DFT results

CuCo2P2I2 (F-43m) by GGA-PBE -> energy of formation -0.03 eV/atom
nickel silicide (NiSi) (Pm-3m), lattice parameters set to NiAl values by SevenNet-l3i5 (machine-learned potential) (remark: without LO-TO splitting) -> top optical phonon 147 cm-1; vs experimental value: NiSi (Pnma): highest zone-centre phonon = 398 cm⁻¹ (film, Raman scattering at room temperature)